Li2TiSiO5 [P4/nmm] by GGA-PBEsol → cell volume per atom 10.1 Å^3/atom
ordered InTe0.5Se0.5 [#186] by SevenNet-l3i5+D3(BJ) (machine-learned potential) → cell volume per atom 32.8 Å^3/atom
Pb2GeSi3C3Sn3 [Cm] by r²SCAN → cell volume per atom 21.5 Å^3/atom
β-AlH3 by PET-OMAD-S (machine-learned potential) → cell volume per atom 11.6 Å^3/atom [experimental value: AlH3 (Pnnm): volume = 9.52 Å³/atom (293 K, diffraction)]